DFT results

RS-DDH gives trigonal ordered Hg0.125Zn0.875Se [P3m1] a calculated minimum vertical band gap of 1.385 eV. r2SCAN-L gives rhombohedral Cd1 Se2 Te3 Zn4 [R3m] (-2% [1-100] uniaxial strain) a calculated minimum vertical band gap of 0.444 eV. HSE06+D3(BJ) gives trigonal Hf2 S4 Se2 Zr1 [P3m1] a calculated minimum vertical band gap of 2.006 eV and a hole effective mass (harmonic mean over directions) of 0.310 m₀. LDA predicts that half-Heusler TiIrAs [F-43m] (+1% (001) biaxial strain, out-of-plane dimension fixed) has a calculated minimum vertical band gap of 0.800 eV. PBE0 gives tetragonal Au2 Cd1 Si1 Te4 [I-42m] (fixed Au2ZnSiTe4 cell) a calculated minimum vertical band gap of 1.123 eV. r²SCAN predicts that orthorhombic Hg2 S1 Se1 Te2 Zn2 [Cmm2] has a calculated minimum vertical band gap of 0.215 eV. B3LYP gives tetragonal Al2 Ga1 N3 [I-4m2] (+1.6% [100] uniaxial strain) a calculated minimum vertical band gap of 4.992 eV. In experiments on Al2 Ga1 N3 (alloy, P63mc), the band gap is 4.87 eV (film, optical transmittance and reflectance). M08-HX predicts that monoclinic Mg2 Pb1 Se4 Sn1 [P2/m] (fixed Mg2PbSnS4 cell) has a calculated minimum vertical band gap of 2.701 eV. r2SCAN0 predicts that orthorhombic Cu1 Sc1 Se2 [Pmm2] (external pressure of 0.5 GPa) has a calculated minimum vertical band gap of 3.928 eV. M06-SX gives tetragonal O4 Sn1 Zr1 [I4_1md] a calculated minimum vertical band gap of 4.726 eV. HSE predicts that HP-Bi2O3 [P31c] (+0.8% biaxial strain in the (10-10) plane) has a calculated minimum vertical band gap of 2.755 eV, an E_strain of 0.442 meV per atom and an average in-plane stress (tensile positive) of 0.571 GPa. Measurements on unstrained Bi2O3 (β, tetragonal, P-421c) find a band gap of 2.58 eV. HSE gives 4H-zinc sulfide ((0001)-plane biaxial strain: +2.4%) a calculated minimum vertical band gap of 3.269 eV. Measurements on unstrained ZnS (4H, P63mc) find a band gap of 3.85 eV. optB88-vdW predicts that orthorhombic H4 Na1 Sc1 [Cmcm] has a calculated minimum vertical band gap of 1.594 eV. WC gives tetragonal Cs1 O4 Rb2 Re1 [I-4] a calculated minimum vertical band gap of 2.026 eV. GGA-PBEsol gives Ge3SeTe2 [C2/c] (remark: doubtful: the gap is so narrow that the bands may be crossed or inverted) a calculated minimum vertical band gap of 0.172 eV. LDA+SOC gives tetragonal Al1 Ga1 P1 Sb1 [P-4m2] (external pressure of 4.5 GPa) (remark: doubtful: the gap is so narrow that the bands may be crossed or inverted) a calculated minimum vertical band gap of 0.143 eV. GGA-PBEsol predicts that rhombohedral Ag1 P1 Pb1 [R3m] has a calculated minimum vertical band gap of 0.455 eV. r2SCANh gives CaAl2Si2-type BaCd2As2 a calculated minimum vertical band gap of 1.141 eV. In the lab, BaCd2As2 (P-3m1) shows a band gap of 0.73 eV (powder, photoluminescence). HSE gives monoclinic Cd1 Te3 Zn2 [Cc] (+1.5% (001) biaxial strain, out-of-plane dimension fixed) a calculated minimum vertical band gap of 1.763 eV. DD-r2SCANH+SOC predicts that tetragonal Bi2 I1 La1 O4 [P4/mmm] has a calculated minimum vertical band gap of 2.191 eV. LDA gives tetragonal Bi1 Mg1 Rb1 [P4/nmm] (-2.25% (110) biaxial strain, out-of-plane dimension fixed) a calculated minimum vertical band gap of 0.631 eV. N12-SX predicts that trigonal Hg2 Mg2 Se3 Te1 [P3m1] has a calculated minimum vertical band gap of 0.796 eV and a hole effective mass (harmonic mean over directions) of 0.222 m₀. PBEsol0 gives rhombohedral aluminum carbide [R-3m] a calculated minimum vertical band gap of 3.593 eV. LDA gives orthorhombic P2 Rb2 Si1 [Ibam] (fixed K2SiP2 cell) a calculated minimum vertical band gap of 1.700 eV. PBE0 gives Cs2CuAuI6 [I4/mmm] a calculated minimum vertical band gap of 2.134 eV. CAM-B3LYP gives cubic ordered In0.25Ga0.75N [P-43m] (+2% [110] uniaxial strain) a calculated minimum vertical band gap of 4.919 eV. When In0.25Ga0.75N (alloy, P63mc) is measured, the band gap is 2.55 eV (film, 105 nm, 295 K, optical transmission). M06-SX predicts that rhombohedral As4 Ga4 Mg1 Se1 [R3m] has a calculated minimum vertical band gap of 1.292 eV. GFN1-xTB (tight binding) gives tetragonal silicon carbide (SiC) [P4_2/mnm] (uniaxially strained by -3% along [100], zero transverse strain) a calculated minimum vertical band gap of 3.419 eV. Experiment gives unstrained SiC (cubic, F-43m) a smallest direct gap of 6.0 eV (300 K). r²SCAN gives LiCaCoH6 [F-43m] (+2% biaxial strain in the (110) plane) a calculated minimum vertical band gap of 2.528 eV. vdW-DF-cx gives rhombohedral strontium nitride fluoride (Sr2NF) [R-3m] a calculated minimum vertical band gap of 1.704 eV. r²SCAN predicts that cubic ordered Ge0.875Si0.125 [P-43m] has a calculated minimum vertical band gap of 0.752 eV. HISS predicts that YAP (yttrium orthoaluminate) (-2.4% (001) biaxial strain, out-of-plane dimension fixed) has a calculated minimum vertical band gap of 8.152 eV.